First-principles data

We ran DFT-LDA on AlBNSb (P3m1, #156) and found that its volume per atom is 15 A^3/atom.

When ZrAlB4 (Pmmm, #47) (+2% biaxial strain in the (001) plane) is calculated with DFT (PBE) (remark: without LO-TO splitting), the highest optical phonon frequency at Γ is 932 cm-1.

We ran r2SCAN+D4 on ordered Cd0.2Mg0.8S0.6Se0.4 (R3m, #160) and found that its calculated smallest valence-to-conduction band gap at the same k-point is 2.805 eV.

When CuAu-ordered GaAs0.5P0.5 (+3% biaxial strain in the (001) plane, other dimensions held) is calculated with DFT (PBE), the strain energy is 17.61 meV per atom and the average in-plane stress (tensile positive) is 4.130 GPa.

Experiment gives PtGe (Pnma) a formation enthalpy of -91 kJ/mol (by direct synthesis calorimetry). We ran vdW-DF-cx on PtGe (F-43m, #216) and found that its ΔHf is 0.0 eV/atom.

When TaGeC2 (P3m1, #156) (P3m1 order with 12% unlike pairs) is calculated with MACE-MPA-0 (machine-learned potential), the energy relative to the P63mc ordering is -83.34 meV per atom.

We ran DFT (PBEsol) on ordered Ca0.5Sr0.5TiO3 (Amm2, #38) (-3% biaxial strain in the (001) plane) and found that its mh* (harmonic average over directions) is 1.289 m_e, its strain energy is 24.82 meV per atom and its average in-plane stress (tensile positive) is -11.76 GPa.

When AuO2 (Cmcm, #63) is calculated with DFT-LDA, the density of states within about 0.2 eV of the Fermi energy is 0.769 states/eV per atom.

We ran PET-OMat-S (machine-learned potential) on SnHfGe2 (P-4m2, #115) and found that its second-order elastic constant C44 is 4.27 GPa, its VRH Poisson's ratio is 0.440, its vL (polycrystal) is 3.155 km s⁻¹, its transverse sound velocity vt of the polycrystalline aggregate is 1.031 km s⁻¹ and its Debye characteristic temperature from elastic data is 112.8 K.

When PdNi (P-3m1, #164) (-3% biaxial strain in the (0001) plane, other dimensions held) is calculated with DFT (PBEsol), the magnetization M is 0.5 Bohr magnetons per atom.

When BaSrZr2O6 (P4/mmm) is calculated with DFT-LDA (remark: doubtful: it includes the strain energy of another functional's geometry), the ΔHf is -3.6 eV/atom.

We ran CHGNet 0.3.0 (machine-learned potential) on Co3Ni3PdZn (P4mm) (-1.5% biaxial strain in the (110) plane, other dimensions held) and found that its strain energy is 5.633 meV per atom and its average in-plane stress (tensile positive) is -5.192 GPa.

When CV2 (P-3m1, #164) is calculated with MACE-MPA-0 (machine-learned potential) (remark: without LO-TO splitting), the highest optical phonon frequency at Γ is 558 cm-1.

We ran WC on a sheet of MoReS4 and found that its density of states within about 0.2 eV of the Fermi energy is 0.552 states/eV per atom.

When double perovskite Cs2AgInF6 (Fm-3m, #225) (+3% uniaxial strain along [001]) is calculated with DFT (PBEsol) (remark: doubtful), the mh* (harmonic average over directions) is 1.777 m_e.

We ran DFT (PBEsol) on TaW3Ge2Si6 (Cm, #8) and found that its cell length a is 7.989 Å, its lattice constant b is 4.591 Å, its c-axis length is 9.181 Å, its crystal density is 10.32 g/cm3, its mean nearest-neighbour distance is 2.614 Å and its β (conventional cell) is 90.00 °.